Computed values

At the PBEsol level, KScZr2O6 (space group P4/mmm) shows a computed min. direct gap of 1.992 eV.

According to LDA, TaNb₃As₂N₂ (space group Pmm2, No. 25) has a volume per atom of 13.7 Å³/atom.

At the rev-vdW-DF2 level, FeSbSe4 (space group P-6m2) shows a volume per atom of 22.3 Å³/atom.

According to PET-OMat-S (machine-learned potential), Ge₃Si₅ (space group Cm, No. 8) has a volume per atom of 21.5 Å³/atom.

At the PBE0 level, HfTiO₄ (space group P4/mmm, No. 123) (constrained to the HfZrO₄ lattice) shows a computed min. direct gap of 3.537 eV.

According to PBE+D4, Cd₂Hg₂SeSTe₂ (space group Pmm2, No. 25) (-0.75% isotropic strain within the (010) plane) has a strain energy per atom of 0.767 meV per atom and an average of the two in-plane principal stresses (tension taken as positive) of -0.506 GPa.

At the PBE level, Cd₃ZnTe₄ (space group P4̄3m, No. 215) shows a computed min. direct gap of 0.668 eV.

At the PBE+D3(BJ) level, NbSSe (space group P3m1, No. 156) shows a crystal density of 5.655 g/cm3, a ⟨dNN⟩ of 2.519 Å, a unit-cell parameter a of 3.368 Å, a c lattice constant of 24.38 Å and a mean distance d_avg of the 6 nearest atoms from the Nb site of 2.532 Å.

According to PET-OMat-S+D3(BJ) (machine-learned potential), Mg4SSeTe2 (space group Pm) has a ΔHf of -1.05 eV per atom.

Measurements on AgGaSe2 (I-42d) find a highest zone-centre phonon of 252.1 cm⁻¹ (polarised infrared spectroscopy). At the r2SCAN level, chalcopyrite AgGaSe2 (space group I-42d) (remark: without LO-TO splitting) shows a highest optical phonon frequency at Γ of 240 1/cm.

At the PBE level, FePtPdNi (space group Pmmm, No. 47) (under uniaxial strain of -1% in the [001] direction) shows a unit-cell parameter a of 3.697 Å, a b-axis lattice constant of 3.860 Å, a c lattice constant of 3.827 Å, a crystal density of 12.65 g/cm3, a ⟨dNN⟩ of 2.661 Å and a shortest center-to-vertex distance in the Pd coordination polyhedron of 2.661 Å.

According to PET-MAD-S 1.6 (machine-learned potential), Na₂Nb₃S₆ (space group R32, No. 155) has a volume per atom of 19.7 Å³/atom.

According to HSE06@PBE, Cd₅HgS₂Se₄ (space group P3m1, No. 156) (+2.4% isotropic strain within the (0001) plane) has a computed min. direct gap of 1.015 eV.

According to PBEsol, Pt₂Al₃ (space group P3̄m1, No. 164) (-2.4% isotropic strain within the (0001) plane) has a lowest q = 0 optical phonon frequency ν_opt (minus sign if imaginary) of 117.8 1/cm.

According to PBE+D3(BJ), BiSbTe₃ (space group P2/m, No. 10) (under uniaxial strain of +2% in the [010] direction) (remark: doubtful: the gap is so narrow that the bands may be crossed or inverted) has a computed E_gap of 0.08 eV.

At the LDA level, SnSi₂CGe₂ (space group Imm2, No. 44) (under uniaxial strain of +2.4% in the [010] direction) shows a distance from carbon to the furthest atom in its first coordination sphere of 1.886 Å and a mean lateral strain ε_lat of -0.562 %.

According to r2SCAN, Ge₂SiN₄ (space group Fd3̄m, No. 227) (remark: doubtful: it includes the strain energy of another functional's geometry) has an energy difference with respect to the Imma (form 1) structure of 77.42 meV per atom.

According to PBE+U, KTl₂VF₆ (space group P1̄, No. 2) has a unit-cell parameter a of 6.199 Å, a b-axis lattice constant of 6.305 Å and a c lattice constant of 6.397 Å.

At the LDA level, Mg₂ZrGeO₆ (space group R3, No. 146) shows an effective mass of electrons of 0.61 m0.

According to PBE, Rb₂TaNbO₆ (space group P4/mmm, No. 123) has a unit-cell parameter a of 4.069 Å, a c lattice constant of 8.139 Å, a crystal density of 6.663 g/cm3, a ⟨dNN⟩ of 2.202 Å, a shortest center-to-vertex distance in the Rb coordination polyhedron of 2.871 Å and a distance from rubidium to the furthest atom in its first coordination sphere of 2.884 Å.

According to PET-OMat-S (machine-learned potential), AlCo (space group P4/nmm) has a volume per atom of 12.5 Å³/atom.

According to PBEsol, CsKSn2Cl6 (space group P4/mmm) (on the lattice of CsRbSn2Cl6) has a directionally averaged hole effective mass (harmonic mean) of 0.061 m0.

At the r2SCAN+D3(BJ) level, Na₄CuO₃ (space group Cc, No. 9) shows a maximum spin magnetic moment on a single atom of 0.518 μB.

According to PET-OMat-S (machine-learned potential), FeCoNi (space group Imm2) has a ΔHf of 0.00 eV per atom.

At the LDA level, SrNbO₂S (space group P4/mmm, No. 123) shows a volume per atom of 15.6 Å³/atom.

According to PBEsol, a sheet of VS2 (+1.5% uniaxial strain in its plane, at right angles to a shortest lattice vector) has a lowest q = 0 optical phonon frequency ν_opt (minus sign if imaginary) of 247.7 1/cm.

At the PBEsol level, half-Heusler TiNiSb shows a density of states N(E) averaged over approximately EF ± 0.2 eV of 1.067 states/eV per atom, an avg. Fermi velocity vF of 2.513 10⁵ m/s, a direction-averaged Drude plasma frequency of 3.626 eV and an orientationally averaged ρλ figure of merit of 10.75 10⁻¹⁶ Ω m².

At the PBE+D3(BJ) level, BiTaSe₄ (space group P6̄m2, No. 187) (+1.5% isotropic strain within the (0001) plane) shows a volume per atom of 24.5 Å³/atom.

At the PBEsol level, Ba₃Y₂O₆ (space group I4/mmm, No. 139) shows a volume per atom of 18.3 Å³/atom.

According to PBE, In2GaAlSe6 (space group R3) (remark: doubtful: it includes the strain energy of another functional's geometry) has a ΔHf of -0.51 eV per atom.

According to PET-MAD-S 1.6 (machine-learned potential), Cd₂Zn₆S₇Se (space group Cm, No. 8) (-0.75% isotropic strain within the (010) plane) has a strain energy per atom of 0.849 meV per atom and an average of the two in-plane principal stresses (tension taken as positive) of -0.857 GPa.

At the GW (G0W0@PBE) level, ScTaO₄ (space group P4̄m2, No. 115) (P = 4.5 GPa) shows a computed E_gap of 3.99 eV.